Calculated properties

Task: estimate the r2SCAN result for MgRb2Si4 (space group No. 216).
Answer: volumetric mass density 2.47 g/cm3, decomposition energy ΔEd (compound minus competing phases) 40 meV/atom and cohesive energy of the solid 3.20 eV/atom

Q: What does r2SCAN+rVV10 give for ClFO2 (space group No. 1)?
A: The average volume per atom is 16 Å^3/atom.

Task: estimate the r2SCAN result for Bi2Mn3 (space group No. 72).
Answer: formation enthalpy 0.0 eV/atom

Q: What does r2SCAN give for CrOs4Ti2W (space group No. 139)?
A: The magnetic moment per atom is 0.4 μB/atom.

Task: estimate the r2SCAN+rVV10 result for INa6OSb (space group No. 216).
Answer: bulk modulus (K) 20 GPa, shear modulus 12 GPa and Young's modulus (Y) 31 GPa

Q: What does r2SCAN+rVV10 give for Ar2K3F3 (space group I4/mmm)?
A: The magnetic moment per atom is 0.0 μB/atom.

Task: estimate the r2SCAN result for LaPd2Pt3 (space group P6/mmm).
Answer: average volume per atom 19 Å^3/atom

Task: estimate the r2SCAN result for NiRh2Sn2 (space group No. 187).
Answer: magnetic moment per atom 0.0 μB/atom

Task: estimate the r2SCAN result for As2CrMn2O2Sr2 (space group No. 139).
Answer: average volume per atom 18 Å^3/atom

Task: estimate the r2SCAN+rVV10 result for Be2LiN2Na (space group No. 41).
Answer: formation enthalpy -0.9 eV/atom

Task: estimate the r2SCAN result for β-B2O3 (space group No. 36).
Answer: decomposition energy ΔEd (compound minus competing phases) 11 meV/atom

Task: estimate the r2SCAN result for AsLaMnSe (space group No. 59).
Answer: formation enthalpy -1.5 eV/atom

Q: What does HSEsol give for Ag4MgSnTe4 (space group No. 166)?
A: The calculated E_gap is 0.8 eV.

Task: estimate the r2SCAN+U result for β-Li3O4V.
Answer: magnetic moment per atom 0.0 μB/atom

Task: estimate the PBE result for Cu2Na2Se4Ti (space group No. 6).
Answer: average volume per atom 24 Å^3/atom

Q: What does r2SCAN give for BaC2O6Zn (space group No. 167)?
A: The volumetric mass density is 4.32 g/cm3, the decomposition energy ΔEd (compound minus competing phases) is 23 meV/atom and the cohesive energy of the solid is 5.57 eV/atom.

Task: estimate the r2SCAN result for Al4Co8Fe3Hf (space group No. 221).
Answer: formation enthalpy -0.4 eV/atom

Task: estimate the PBEsol, harmonic result for Ac2CaP2 (space group No. 129).
Answer: lowest non-acoustic phonon frequency at Γ using the PBEsol functional (negative values denote imaginary modes) 17 cm^-1, PBEsol wavenumber of the highest mode at q = 0 with no LO-TO correction 257 cm^-1, lowest phonon frequency at cell-doubling q-points (PBEsol, negative if imaginary) 8 cm^-1, GGA-PBEsol frequency of the leading phonon instability (negative, 0 if absent) 0 cm^-1, maximum lattice vibrational frequency at the PBEsol level 262 cm^-1 and mean vibrational frequency calculated with the PBEsol functional 139 cm^-1

Task: estimate the HSE06 result for HgI2O6 (space group No. 4).
Answer: calculated lowest direct bandgap 4.28 eV

Experiment gives Cl3La (P63/m) an optical gap of 6.53 eV (10 K, luminescence excitation spectrum).
Task: estimate the PBE result for Cl3La (space group No. 221).
Answer: calculated lowest direct bandgap 1.65 eV

Task: estimate the HSE06 result for Mg2O4Tc (space group No. 74).
Answer: calculated lowest direct bandgap 3.16 eV and volumetric mass density 4.54 g/cm3

Q: What does r2SCAN give for BNb2P (space group No. 194)?
A: The average volume per atom is 14 Å^3/atom.

Q: What does r2SCAN+rVV10 give for AgMn2Se3 (space group No. 36)?
A: The largest local moment is 4.12 μB, the saturation magnetization is 0.71 T, the abs((N_↑ − N_↓)/(N_↑ + N_↓)) at EF is 100 % and the energy by which FM order is favored over the best competing order is 33 meV per magnetic atom.

Task: estimate the r2SCAN+rVV10 result for ScPd2Sb (space group Fm-3m).
Answer: magnetic moment per atom 0.0 μB/atom

Task: estimate the PBE result for GeNiPtTb (space group No. 33).
Answer: formation enthalpy -0.8 eV/atom

Q: What does r2SCAN give for Ge2Li2Pd (space group No. 141)?
A: The volumetric mass density is 5.57 g/cm3, the decomposition energy ΔEd (compound minus competing phases) is 26 meV/atom, the cohesive energy of the solid is 3.44 eV/atom and the N(EF) is 0.31 per eV per atom.

Q: What does r2SCAN give for BBeEuF7 (space group No. 160)?
A: The calculated lowest direct bandgap is 1.79 eV.

Q: What does HSEsol give for NaTe4Tl3 (space group No. 97)?
A: The magnetic moment per atom is 0.0 μB/atom.

Task: estimate the r2SCAN result for PRhZr (space group No. 216).
Answer: volumetric mass density 7.06 g/cm3, decomposition energy ΔEd (compound minus competing phases) 212 meV/atom and cohesive energy of the solid 6.01 eV/atom

Q: What does LDA give for Mn2O6Rh (space group No. 12)?
A: The volumetric mass density is 5.90 g/cm3 and the N(EF) is 0.33 per eV per atom.

Task: estimate the HSEsol result for Rb2S2 (space group Immm).
Answer: calculated E_gap 2.7 eV

Q: What does r2SCAN+U give for Ba2NiO6U (space group No. 225)?
A: The volumetric mass density is 7.61 g/cm3 and the decomposition energy ΔEd (compound minus competing phases) is -7 meV/atom.